When VCuF₄ (No. 71) is calculated with r2SCAN+U (remark: the magnetic order is undecided), the max. atomic moment is 1.89 Bohr magnetons, the magnetization is 0.50 T, the absolute value of the spin polarization at E_F is 29 % and the ferromagnetic stabilization energy relative to the lowest competing magnetic order is 1 meV per magnetic atom.
We ran r2SCAN+U+rVV10 on Ni₂CuBiO₆ (No. 58) and found that its max. atomic moment is 1.68 Bohr magnetons, its magnetization is 0.00 T and its ferromagnetic stabilization energy relative to the lowest competing magnetic order is -23 meV per magnetic atom.
When hexagonal GaPtMn (No. 194) is calculated with r²SCAN, the max. atomic moment is 4.03 Bohr magnetons, the magnetization is 1.05 T and the absolute value of the spin polarization at E_F is 2 %. In experiments on it, the net moment is 1.1 μB/atom (saturated by a field of about 0.5 T along c, from 2 to 50 K, by magnetometry, on a single crystal).
We ran r2SCAN+rVV10 on Fe2PdS4 (Fd-3m) and found that its max. atomic moment is 2.04 Bohr magnetons, its magnetization is 0.03 T, its absolute value of the spin polarization at E_F is 5 % and its ferromagnetic stabilization energy relative to the lowest competing magnetic order is -24.7 meV per magnetic atom.
We ran r2SCANh on Mn₂SrAs₂ (No. 139) and found that its max. atomic moment is 4.12 Bohr magnetons and its magnetization is 0.00 T. Measurements on Mn2SrAs2 (trigonal CaAl2Si2-type, P-3m1) find an ordered moment of 3.6 μB (for Mn, neutron diffraction).
We ran r²SCAN on In₅Rh₂Co₈Ti₅ (No. 87) and found that its max. atomic moment is 1.42 Bohr magnetons, its magnetization is 0.00 T, its absolute value of the spin polarization at E_F is 0.00 % and its ferromagnetic stabilization energy relative to the lowest competing magnetic order is -37 meV per magnetic atom.
When Al₂FeGe (No. 36) is calculated with r²SCAN, the max. atomic moment is 1.34 Bohr magnetons, the magnetization is 0.00 T, the absolute value of the spin polarization at E_F is 0.00 % and the ferromagnetic stabilization energy relative to the lowest competing magnetic order is -41.6 meV per magnetic atom.
We ran r²SCAN on FeNiSb (F-43m) and found that its max. atomic moment is 3.30 Bohr magnetons, its magnetization is 0.00 T, its absolute value of the spin polarization at E_F is 0.00 % and its ferromagnetic stabilization energy relative to the lowest competing magnetic order is -109 meV per magnetic atom. Measurements on FeNiSb (F-43m) find a saturation moment per atom of 0.787 μB (C1_b half-Heusler).
When RuCrLaSrO₆ (No. 3) is calculated with r²SCAN, the max. atomic moment is 2.26 Bohr magnetons, the magnetization is 0.00 T and the ferromagnetic stabilization energy relative to the lowest competing magnetic order is -103 meV per magnetic atom.
We ran r²SCAN on V₂PtO₆ (No. 136) and found that its max. atomic moment is 0.81 Bohr magnetons, its magnetization is 0.00 T and its ferromagnetic stabilization energy relative to the lowest competing magnetic order is -6.1 meV per magnetic atom.
When Ag₃B₇O₁₃Cl (No. 219) is calculated with HSE, the max. atomic moment is 0.58 Bohr magnetons, the magnetization is 0.00 T and the ferromagnetic stabilization energy relative to the lowest competing magnetic order is -12 meV per magnetic atom.
We ran r²SCAN on ZrTiCr2Ge2 (I4mm) and found that its max. atomic moment is 2.98 Bohr magnetons, its magnetization is 0.00 T, its absolute value of the spin polarization at E_F is 0.00 % and its ferromagnetic stabilization energy relative to the lowest competing magnetic order is -396 meV per magnetic atom.
When Sc₂Mn₂Se₅ (No. 8) is calculated with r2SCAN+rVV10, the max. atomic moment is 4.38 Bohr magnetons, the magnetization is 0.07 T and the ferromagnetic stabilization energy relative to the lowest competing magnetic order is -72 meV per magnetic atom.
We ran r2SCAN+U on Ga₄FeLiO₈ (No. 10) and found that its max. atomic moment is 3.92 Bohr magnetons, its magnetization is 0.00 T and its ferromagnetic stabilization energy relative to the lowest competing magnetic order is -144.4 meV per magnetic atom.
We ran r²SCAN on AlCo₂Fe₄Mg₄Ge₆ (No. 35) and found that its max. atomic moment is 2.46 Bohr magnetons, its magnetization is 0.00 T and its absolute value of the spin polarization at E_F is 0.00 %.
We ran r2SCAN+U+rVV10 on Nb₂FeO₇ (No. 2) and found that its max. atomic moment is 3.99 Bohr magnetons, its magnetization is 0.00 T and its ferromagnetic stabilization energy relative to the lowest competing magnetic order is -13 meV per magnetic atom.
We ran r²SCAN on W4Fe2Ge (I4/mmm) and found that its max. atomic moment is 2.70 Bohr magnetons, its magnetization is 0.59 T, its absolute value of the spin polarization at E_F is 26 % and its ferromagnetic stabilization energy relative to the lowest competing magnetic order is 17 meV per magnetic atom.
We ran r2SCAN+U on Mn(SO4)F (P-1) and found that its max. atomic moment is 3.42 Bohr magnetons, its magnetization is 0.54 T and its ferromagnetic stabilization energy relative to the lowest competing magnetic order is 1.7 meV per magnetic atom.
We ran r2SCAN+U on Mn₃Mg₅O₈ (No. 166) and found that its max. atomic moment is 4.25 Bohr magnetons, its magnetization is 0.00 T and its ferromagnetic stabilization energy relative to the lowest competing magnetic order is -44 meV per magnetic atom.
We ran r²SCAN on Co₂Ba₂O₅ (No. 141) and found that its max. atomic moment is 1.44 Bohr magnetons, its magnetization is 0.00 T and its ferromagnetic stabilization energy relative to the lowest competing magnetic order is -154 meV per magnetic atom.
We ran r²SCAN on Cr₈InCd₃AsSe₃S₁₂ (No. 6) and found that its max. atomic moment is 2.85 Bohr magnetons, its magnetization is 0.50 T and its ferromagnetic stabilization energy relative to the lowest competing magnetic order is 11 meV per magnetic atom.
We ran r²SCAN on MnZr3N5 (P21/c) and found that its max. atomic moment is 3.17 Bohr magnetons, its magnetization is 0.00 T and its ferromagnetic stabilization energy relative to the lowest competing magnetic order is -27 meV per magnetic atom.
We ran r²SCAN on Ir₃Co₈FeB₄ (No. 6) and found that its max. atomic moment is 2.88 Bohr magnetons, its magnetization is 1.16 T, its absolute value of the spin polarization at E_F is 64 % and its ferromagnetic stabilization energy relative to the lowest competing magnetic order is 10 meV per magnetic atom.
When NiFeZr₂ (No. 51) is calculated with r²SCAN (remark: the magnetic order is undecided), the max. atomic moment is 2.44 Bohr magnetons, the magnetization is 0.26 T, the absolute value of the spin polarization at E_F is 13 % and the ferromagnetic stabilization energy relative to the lowest competing magnetic order is 0.0 meV per magnetic atom.